Calculated properties

tetragonal LuBi₂O₄Br (P4/mmm, no. 123) was studied in r²SCAN, where its volume per atom equals 17.1 Å³ per atom. When it is measured, the volume is 16.82 Å³/atom (diffraction).